Simulation summary

[r²SCAN+D3(BJ)] CaSbO3 in R-3, #148: average volume per atom = 14 Å3/atom
[GFN1-xTB (tight binding)] SnPbGe4Si10 in Amm2, #38, (010) biaxial strain, ε = +0.75%: average volume per atom = 24 Å3/atom
[DFT (PBEsol)] BaMg2Au3 in P4/mmm: average volume per atom = 21 Å3/atom
[r2SCAN meta-GGA] SbAsTe3 in Pm, #6, ordered, space group Pm, 67% unlike pairs: average volume per atom = 33 Å3/atom
[r²SCAN+D4] Au5Zn3 in P4/mmm, #123, (001) biaxial strain, ε = +1.5%: average volume per atom = 16 Å3/atom
[r²SCAN-L] BaCrSe3 in Pm-3m, #221 (remark: not the ground state): average volume per atom = 25 Å3/atom
[SevenNet-l3i5 (machine-learned potential)] CuGe4Se5 in Immm, #71: average volume per atom = 22 Å3/atom
[HSE06 hybrid DFT] Ti2FeCu9 in P4/mmm, #123 (remark: doubtful: it relaxed to a cell whose proportions differ from the given one's by over 8%): average volume per atom = 13 Å3/atom
[DFT (PBEsol)] YTeS in Cm: average volume per atom = 28 Å3/atom
[DFT (PBEsol)] GeO2 in P21, #4 (remark: doubtful): average volume per atom = 16 Å3/atom; vs measured: GeO2 (P42/mnm): volume = 9.26 Å³/atom (diffraction)
[DFT (PBEsol)] stannite Cu2ZnSiTe4 in I-42m: average volume per atom = 26 Å3/atom
[HSE06 hybrid DFT] AuSnSb in F-43m: average volume per atom = 26 Å3/atom
[r2SCAN meta-GGA] La2CrAlO6 in P4/mmm, #123 (remark: not the ground state): average volume per atom = 11 Å3/atom
[r2SCAN meta-GGA] ordered Zr0.5Ti2.5N4 in Cmmm, #65: average volume per atom = 11 Å3/atom
[MACE-MPA-0 (machine-learned potential)] Ga5N2P2As in Imm2, #44, -1% [010] uniaxial strain: average volume per atom = 17 Å3/atom
[DFT (PBEsol)] Zr2O in P-3m1, #164: average volume per atom = 16 Å3/atom
[DFT (PBEsol)] Rh6PdCu in C2/m, -0.75% biaxial strain in the (001) plane: average volume per atom = 13 Å3/atom
[r²SCAN+rVV10] Ti6NiAl in Pm-3, +1% biaxial strain in the (001) plane: average volume per atom = 16 Å3/atom
[SG4] Hg2Ge2PAs3 in C2, -1% biaxial strain in the (001) plane: average volume per atom = 24 Å3/atom
[DFT (PBEsol)] Pd2Ni2GeSi in P4mm, #99: average volume per atom = 13 Å3/atom
[EAM (force field)] Co5Pd4Ni in P3m1, #156: average volume per atom = 13 Å3/atom
[HISS] Cu8Al in I4/mmm, #139: average volume per atom = 12 Å3/atom
[MACE-MPA-0 (machine-learned potential)] Zr2TaVGe2 in Immm: average volume per atom = 18 Å3/atom
[HSE06+D3] C2H8IN in C2/m, #12: average volume per atom = 11 Å3/atom
[r²SCAN+rVV10] ZnSiS in P3m1, #156: average volume per atom = 16 Å3/atom
[r2SCAN meta-GGA] Ta2Nb3 in I4/mmm: average volume per atom = 18 Å3/atom
[MACE-MPA-0 (machine-learned potential)] HfZr2C2 in P3m1, #156: average volume per atom = 16 Å3/atom
[PET-MAD-S 1.6 (machine-learned potential)] InGaBi2 in C2/m, +2.4% biaxial strain in the (001) plane: average volume per atom = 29 Å3/atom
[SevenNet-l3i5 (machine-learned potential)] CsBrF6 in R-3m, #166: average volume per atom = 20 Å3/atom; vs measured: CsBrF6 (R-3): volume = 17.48 Å³/atom (diffraction)
[r²SCAN+D3(BJ)] In4S2Se3Te in Pm, #6: average volume per atom = 27 Å3/atom
[DFT (PBEsol)] Ti2IrPtCu2Al2 in P-4m2, #115: average volume per atom = 14 Å3/atom
[r2SCAN meta-GGA] Mg4GaPb in Fd-3m, #227: average volume per atom = 24 Å3/atom